According to RS-DDH, LuSbI₆ (space group C2, no. 5) (+1% biaxial strain in the (001) plane) has a computed smallest direct gap of 3.600 eV.
According to DD-r2SCANH, InAl₂N₃ (space group I4̄m2, no. 119) (-3% uniaxial strain along [110]) has a computed smallest direct gap of 3.392 eV.
At the HSE06 level, scheelite-type YVO4 (space group I41/a) shows a computed smallest direct gap of 4.534 eV. In the lab, YVO4 (I41/amd) shows a band gap of 3.8 eV.
According to HSE06, SrPdPt₂O₆ (space group Cmmm, no. 65) (+3% biaxial strain in the (100) plane) (remark: doubtful) has a computed smallest direct gap of 1.408 eV.
At the r2SCAN level, CsPb₂F₅ (space group I4/mmm, no. 139) (+0.8% uniaxial strain along [100]) shows a computed smallest direct gap of 4.164 eV.
According to HSE06, AgAlS2 (space group P3m1) has a computed smallest direct gap of 2.936 eV. When AgAlS2 (I-42d) is measured, the band gap is 3.13 eV (single crystal, room-temperature gap).
According to B1WC, MgCu2GeTe4 (space group I-42m) (+3% biaxial strain in the (001) plane) has a computed smallest direct gap of 0.785 eV.
According to PBEsol, Mg₂Zn₃S₄Se (space group R3m, no. 160) has a computed smallest direct gap of 1.747 eV.
At the LDA level, SrClBr (space group P4/nmm, no. 129) shows a computed smallest direct gap of 4.141 eV.
According to mTASK, Mg₃V₂O₈ (space group Cmce, no. 64) has a computed smallest direct gap of 4.282 eV. Experimentally, Mg3V2O8 (Cmce) has an optical gap of 3.85 eV (fundamental absorption boundary, optical absorption).
According to HSE06, B1 PbSe has a computed smallest direct gap of 0.711 eV. Experiment gives it a smallest direct gap of 0.29 eV (rocksalt, 300 K, direct).
According to mTASK, NaBiTe₂ (space group R3m, no. 160) has a computed smallest direct gap of 2.321 eV.